Crystal & Symmetry & System & Method & Remark & Result & experimental value \\
\hline
LiAgTa2Te6 & C2/m & (010) surface, 7.3 Å film & DFT (PBE) & doubtful: it includes the strain energy of another functional's geometry & specific surface energy 0.46 J/m² & - \\
hafnium palladium silicide HfPdSi & Pnma & (001)-oriented surface, thickness t = 3.8 Å & DFT (PBE) & - & mean NN distance 2.491 Å; vertical distance between the film's topmost and bottommost nuclei 2.189 Å; smallest interatomic separation 2.385 Å & - \\
WSnSi$_{2}$O$_{8}$ & I$\bar{4}$m2 & - & PET-MAD-S 1.6 (machine-learned potential) & - & atomic volume 10.6 A^3/atom & - \\
Nb$_{2}$CrFe intermetallic & P4/mmm & - & DFT (PBEsol) & - & net spin moment 0.07 μ_B/atom & - \\
FeB4 & Pnnm & (001) surface, 4.5 Å film & SevenNet-l3i5 (machine-learned potential) & - & specific surface energy 3.27 J/m² & - \\
trititanium aluminide (Ti$_{3}$Al) & P6$_{3}$/mmc & (0001)-oriented surface, thickness t = 4.6 Å & HSE06 hybrid DFT & - & calculated band gap 0.00 eV & bulk Ti3Al (P63/mmc): band gap = 0 eV (metallic, no gap) \\
Sn$_{3}$GeS$_{6}$Se$_{2}$ & P1 & - & r2SCAN meta-GGA & - & ΔH$_{f}$ -0.41 eV/atom & - \\
AuInGa intermetallic & F$\bar{4}$3m & Al atom occupying an In lattice site (AlIn), 1 of 8 replaced & DFT (PBE) & doubtful: it includes the strain energy of another functional's geometry & substitutional energy -0.37 eV & - \\
potassium indium telluride KInTe$_{2}$ & I4/mcm & neutral K-on-In antisite (KIn), 32-atom cell, chemical potentials of the pure elements & PET-OMat-S (machine-learned potential) & - & formation enthalpy 0.94 eV & - \\
2H-silicon carbide & P6$_{3}$mc & (10$\bar{1}$0)-oriented surface, H-passivated thin film, t = 5.3 Å & r²SCAN+D4 & - & calculated lowest direct band-gap energy E$_{dir}$ 4.001 eV & bulk SiC (3C, F-43m): smallest direct gap = 6.0 eV (298 K) \\
ZnGePAs & R3m & (11$\bar{2}$0)-oriented surface, thickness t = 5.9 Å & PBE+D3 & - & work function φ 5.12 eV & - \\
β-NaS & P63/mmc & - & HSE06@PBE & - & calculated lowest direct band-gap energy E$_{dir}$ 2.263 eV & - \\
NbMo & Cmmm & (010) surface, 11.4 Å film & PW91 & - & DOS within ~0.2 eV of E$_{F}$ 0.841 states/eV per atom & - \\
Sc3InN4 & R-3m & neutral N vacancy (next to 3 In and 3 Sc), 32-atom cell, from the pure elements & DFT (PBE) & doubtful: it includes the strain energy of another functional's geometry & formation enthalpy 2.17 eV & - \\
tungstic oxide (WO$_{3}$) & Cmcm & - & PBE+U & - & atomic volume 14.4 A^3/atom & WO3 (P21/c): volume = 13.24 Å³/atom (diffraction) \\
gallium aluminum phosphide Ga$_{2}$AlP$_{3}$ & I$\bar{4}$m2 & (100)-oriented surface, thickness t = 3.9 Å & PET-OMAD-S+D3(BJ) (machine-learned potential) & - & specific surface energy 1.03 J/m² & - \\
GeSi2 & C2/m & neutral Si-on-Ge antisite, 36-atom cell & HSE06@PBE & - & calculated widest DOS gap near the Fermi level E$_{F}$ 1.234 eV; calculated HOMO-LUMO gap 1.234 eV & - \\
FeCoNi intermetallic & P2/m & - & DFT (PBE) & - & lattice parameter a 4.115 Å; unit cell dimension b 2.709 Å; length of lattice vector c 6.155 Å; mass density 8.522 g/cm3; mean NN distance 2.436 Å; cell angle beta (conventional cell) 99.86 degrees & - \\
ordered Si$_{0.5}$Sn$_{0.5}$ & P$\bar{6}$m2 & (0001)-oriented surface, H-passivated thin film, t = 14.1 Å & DFT (PBEsol) & - & EA 4.23 eV & - \\
As$_{2}$Sb$_{2}$SeTe$_{4}$S & - & 2D form & DFT (PBEsol) & doubtful & EA 4.90 eV & - \\
rock-salt barium selenide & Fm$\bar{3}$m & (110)-oriented surface, thickness t = 14.1 Å & PBE+D3 & - & IP 3.90 eV & BaSe (cubic, Fm-3m): ionisation energy = 4.7 eV (298 K, photoelectric threshold) \\
ZrTiN2 & R-3m & Hf substituting for Ti, 25% Hf & RPBE & - & DOS within ~0.4 eV of E$_{F}$ 0.371 states/eV per atom & - \\
SnGeSeTe & R3m & (11$\bar{2}$0)-oriented surface, thickness t = 8.4 Å & HSE06@PBE & - & calculated band gap 1.22 eV & - \\
ordered GaTe$_{0.5}$Se$_{0.5}$ & R3m & 2D form, 1L & PET-OMAD-S+D3(BJ) (machine-learned potential) & - & cleaving energy 0.51 J/m² & - \\
MgTiNi$_{2}$Bi$_{2}$ intermetallic & R3m & - & MACE-MPA-0 (machine-learned potential) & - & stiffness matrix element C44 40.21 GPa & - \\
HfZrV4H8 & I-4 & - & DFT (PBE) & - & mass density 6.867 g/cm3; mean NN distance 1.835 Å; lattice parameter a 5.439 Å; length of lattice vector c 7.871 Å; mean nearest-neighbour (NN) distance of hafnium for a coordination number of 8 2.043 Å; mean nearest-neighbour (NN) distance of zirconium for a coordination number of 8 2.062 Å & - \\
Ni2AgSn & Fm-3m & Cu substituting for Ni, 1 in 16 & optB88-vdW & - & DOS within ~0.4 eV of E$_{F}$ 0.573 states/eV per atom & - \\
V4GaS8 & F-43m & (001) surface, 9.6 Å film & DFT (PBEsol) & - & DOS within ~0.2 eV of E$_{F}$ 0.540 states/eV per atom; spin polarization ratio near the Fermi energy 4.77 %; maximum spin magnetic moment on a single atom 0.961 μB & - \\
ScGa2AlN4 & P3m1 & neutral Al vacancy, 32-atom cell & HSE06 hybrid DFT & - & maximum spin magnetic moment on a single atom 0.552 μB & - \\
scandium yttrium gallium nitride Sc$_{2}$YGaN$_{4}$ & Pmmm & C atom occupying a N lattice site (CN) (next to 2 Ga, 2 Sc and 2 Y), 1 of 16 replaced & DFT (PBEsol) & doubtful: the moment doesn't fit the electron count, so bands are partly filled on this k-mesh & total spin moment m$_{s}$ of the cell 0.691 μB; maximum spin magnetic moment on a single atom 0.147 μB & - \\
Hg$_{2}$P$_{3}$Cl & C2/c & (001)-oriented surface, thickness t = 11.2 Å & DFT (PBE) & - & IP 5.10 eV & - \\
MgZnSSe & P3m1 & (11$\bar{2}$0)-oriented surface, thickness t = 10.1 Å & PBEsol+D3(BJ) & - & IP 6.08 eV & - \\